{"compound": "Ca₃GeSe₄", "space_group": "P4/mmm", "system": "on the lattice of Ca3SnSe4", "method": "TASK", "calculated energy gap [eV]": 1.46}
{"compound": "Co₄RhAl₅", "space_group": "P4/mmm", "method": "PBEsol", "calculated energy gap [eV]": 0.00}
{"compound": "SiGe₁₁", "space_group": "C222", "method": "HSE06", "calculated energy gap [eV]": 0.84}
{"compound": "MnGeTe₃", "space_group": "R-3", "system": "spins alternating (10-10) planes", "method": "HSE06", "calculated energy gap [eV]": 0.00}
{"compound": "Al2SiO5", "space_group": "Pnnm", "method": "HSE06", "calculated energy gap [eV]": 6.83, "experiment": "band gap = 9.2 eV (andalusite, 300 K, normal-incidence specular reflectance)"}
{"compound": "monoclinic Ba₂BiTaO₆", "system": "-0.75% uniaxial strain along [001]", "method": "CAM-B3LYP", "calculated energy gap [eV]": 6.48, "experiment": "Ba2BiTaO6 (R-3): band gap = 3.2 eV (film, 40 nm, optical absorption)"}
{"compound": "C₅H₅ClIN", "space_group": "P2₁/m", "system": "-2.25% uniaxial strain along [001], other dimensions held", "method": "HSE06+D3", "calculated energy gap [eV]": 3.10}
{"compound": "MgCrMoO₆", "space_group": "Cm", "method": "r2SCAN-L", "calculated energy gap [eV]": 0.00}
{"compound": "alpha-selenium dioxide", "system": "-1.2% uniaxial strain along [100]", "method": "r2SCAN+D3(BJ)", "calculated energy gap [eV]": 3.94}
{"compound": "HgSnSeTe", "space_group": "P6₃mc", "method": "HSE06", "calculated energy gap [eV]": 0.62}
{"compound": "Cs₂UCl₆ (cesium hexachlorouranate(IV))", "space_group": "P-3m1", "method": "PBEsol+U", "calculated energy gap [eV]": 3.16, "experiment": "optical gap = 3.17 eV (single crystal, UV absorption at 200-400 nm)"}
{"compound": "MnFe₃Al₂", "space_group": "Cmmm", "system": "at 8 GPa", "method": "TASK", "calculated energy gap [eV]": 0.00}